r2SCAN+rVV10 predicts that SrWO4 (I4_1/amd, no. 141) has a volume of 16.7 Å³/atom. r2SCAN+U gives NaPb2Mn2V3O12 (I-42d) a volume of 13.2 Å³/atom. DFT-r2SCAN predicts that Ti5O8 (Cm, no. 8) has a volume of 10.6 Å³/atom. r2SCAN+rVV10 gives KGeSb (R-3m, no. 166) a volume of 31.5 Å³/atom. DFT-r2SCAN gives Li2In3Si2Sb (Imm2) a volume of 23.9 Å³/atom. r2SCAN+rVV10 gives Cs3VTe3S (Pnma, no. 62) a volume of 41.0 Å³/atom. r2SCAN+rVV10 gives B3ON2F (Pmmn) a volume of 9.8 Å³/atom. r2SCAN+rVV10 predicts that marcasite-type RuSb2 has a volume of 21.3 Å³/atom. When it is measured, the volume is 21.05 Å³/atom (diffraction). DFT-r2SCAN predicts that ScZrPt6 (Fm-3m) has a volume of 16.0 Å³/atom. r2SCAN+D4 gives GeSiAs (R-3m, no. 166) a volume of 22.7 Å³/atom. DFT-r2SCAN predicts that Li4B3C5 (P-6m2, no. 187) has a volume of 7.3 Å³/atom. r2SCAN+U gives ZnNi9O10 (P-1, no. 2) a volume of 9.2 Å³/atom. r2SCAN+rVV10 gives Sr6Ca2YO9 (P-3m1, no. 164) a volume of 15.8 Å³/atom. vdW-DF3-opt2 gives La2Ge3Te5Se3S2 (Pmn2_1, no. 31) a volume of 26.9 Å³/atom. DFT-r2SCAN gives CaYTe2 (Fd-3m, no. 227) a volume of 30.5 Å³/atom. DFT-r2SCAN gives Ti2SnO6 (P-31m) a volume of 10.8 Å³/atom.